body-centered tetragonal In; r2SCAN+SOC; volume per atom 26 Å^3/atom; vs expt.: volume = 26.14 Å³/atom (diffraction)
ZrPCl (space group P3m1), -0.8% biaxial strain in the (0001) plane; DFT-LDA; volume per atom 22 Å^3/atom
gallium nitride GaN; AM05; volume per atom 12 Å^3/atom; vs expt.: volume = 11.52 Å³/atom (diffraction)
TiF2Br2 (space group Cmmm); optB88-vdW; volume per atom 24 Å^3/atom
TaVCN (space group Pmm2); DFT (PBE); volume per atom 10 Å^3/atom
ordered Sc<sub>0.8</sub>In<sub>0.2</sub>N (space group R-3m), +2% biaxial strain in the (0001) plane; MACE-MPA-0 (machine-learned potential); volume per atom 12 Å^3/atom
Bi<sub>5</sub>AsSe<sub>3</sub>Te<sub>3</sub> (space group P3m1), +1% biaxial strain in the (0001) plane; GFN1-xTB (tight binding); volume per atom 28 Å^3/atom
ZrTaWC₃ (space group #164), -2.4% uniaxial strain along [1-100]; DFT (PBEsol); volume per atom 11 Å^3/atom